{"compound": "Rb2PtC2", "space_group": "P-3m1", "method": "DFT (PBE)", "remark": "doubtful", "mean electronic relative permittivity": 7.739, "long-wavelength refractive index (mean over directions)": 2.782}
{"compound": "W2Mo5", "space_group": "C2/m", "system": "-1.5% uniaxial strain along [001]", "method": "SevenNet-l3i5 (machine-learned potential)", "energy relative to the unstrained cell [meV/atom]": 1.768, "uniaxial stress, positive in tension [GPa]": -2.351}
{"compound": "Fe7Ni", "space_group": "Im-3m", "system": "-0.8% biaxial strain parallel to (111)", "method": "CHGNet 0.3.0 (machine-learned potential)", "volume [Å³/atom]": 11.4}
{"compound": "MnZnFe4O8", "space_group": "F-43m", "method": "PBE+U", "largest spin moment on one atom [μB]": 4.470}
{"compound": "CoNiGeSi", "space_group": "P2_1", "system": "-3% biaxial strain parallel to (010)", "method": "RPBE", "density of states within about 0.2 eV of the Fermi level [states/eV per atom]": 0.461}
{"compound": "brookite (TiO2)", "system": "-1.6% biaxial strain parallel to (010)", "expt.": "TiO2 (Pbca): a = 5.145, b = 9.184, c = 5.447 Å (diffraction, on the paper's own axes); unstrained TiO2 (brookite, Pbca): density = 4.14 g/cm³ (printed as specific gravity)", "method": "DFT (PBEsol)", "lattice constant a [Å]": 5.044, "lattice constant b [Å]": 9.340, "lattice constant c [Å]": 5.356, "density [g/cm³]": 4.205, "mean distance to the nearest neighbour [Å]": 1.873, "shortest distance from O to its first shell of neighbours [Å]": 1.855}
{"compound": "ZnSiN2", "space_group": "R3m", "system": "+2.4% equibiaxial strain in (0001), other strain components zero", "method": "DFT (PBEsol)", "remark": "without LO-TO splitting", "highest zone-center phonon frequency [cm-1]": 963}
{"compound": "GaAuS3", "space_group": "C2/c", "method": "HSE06@PBE", "calculated band gap [eV]": 1.15}
{"compound": "PtCuNi", "space_group": "F-43m", "method": "DFT (PBE)", "lowest optical phonon at the zone centre (negative if imaginary) [cm⁻¹]": 139.1}
{"compound": "Sn3SiO8", "space_group": "C2/m", "method": "DFT (PBEsol)", "hole mass (harmonic mean over directions) [m_e]": 1.467}
{"compound": "Hg2InVAs4", "space_group": "I-4", "system": "lattice parameters set to Cd2InVAs4 values", "method": "DFT (PBE)", "density of states within about 0.2 eV of the Fermi level [states/eV per atom]": 0.287}
{"compound": "GaP", "system": "+2% equibiaxial strain in (110), other strain components zero", "method": "DFT-LDA", "lowest optical phonon at the zone centre (negative if imaginary) [cm⁻¹]": 345.6}
{"compound": "Mg5ZnO6", "space_group": "C2/m", "method": "HSE06@PBE", "calculated band gap [eV]": 5.60}
{"compound": "SnGe", "space_group": "R-3m", "method": "DFT-LDA", "density of states within about 0.2 eV of the Fermi level [states/eV per atom]": 0.140}
{"compound": "Cd3Te3O10", "space_group": "P21", "method": "DFT (PBE)", "remark": "doubtful: it includes the strain energy of another functional's geometry", "formation energy [eV/atom]": -0.89}
{"compound": "CePd2Ga2", "space_group": "P4/nmm", "system": "-0.75% biaxial strain parallel to (110)", "method": "DFT (PBEsol)", "net magnetic moment [μB/atom]": 0.14}
{"compound": "In3P2Sb", "space_group": "I-4m2", "method": "MACE-MPA-0 (machine-learned potential)", "shear modulus (Hill average) [GPa]": 22.49, "Young's modulus (Hill average) [GPa]": 59.50, "elastic constant C11 [GPa]": 90.45, "elastic constant C12 [GPa]": 32.09, "elastic constant C13 [GPa]": 45.86, "elastic constant C33 [GPa]": 74.71}
{"compound": "Al3B5As8", "space_group": "Pm", "system": "at 4 GPa", "method": "DFT-LDA", "density of states within about 0.4 eV of the Fermi level [states/eV per atom]": 0.180}
{"compound": "SrCaHfSnO6", "space_group": "F-43m", "method": "DFT (r2SCAN)", "calculated smallest direct gap [eV]": 4.678}
{"compound": "ZrTi2VSi4", "space_group": "Pmm2", "method": "DFT (r2SCAN)", "density of states within about 0.2 eV of the Fermi level [states/eV per atom]": 0.498}
{"compound": "CuO2", "space_group": "Fd-3m", "system": "8 GPa", "method": "DFT (PBE)", "calculated band gap [eV]": 0.00}
{"compound": "ZrTiO4", "space_group": "Cmmm", "system": "-1.5% uniaxial deformation along [001]", "method": "PET-MAD-S 1.6+D3(BJ) (machine-learned potential)", "lowest optical phonon at the zone centre (negative if imaginary) [cm⁻¹]": -160.7}
{"compound": "SrLa2Cu2O6", "space_group": "I4/mmm", "system": "-3% strain along [100], no Poisson relaxation", "method": "DFT (PBEsol)", "density of states within about 0.4 eV of the Fermi level [states/eV per atom]": 0.155, "energy relative to the unstrained cell [meV/atom]": 11.10, "uniaxial stress, positive in tension [GPa]": -9.181}
{"compound": "Zr4SSe6Te", "space_group": "P3m1", "system": "+0.5% biaxial strain in the (0001) plane", "method": "DFT-LDA", "density of states within about 0.4 eV of the Fermi level [states/eV per atom]": 0.176}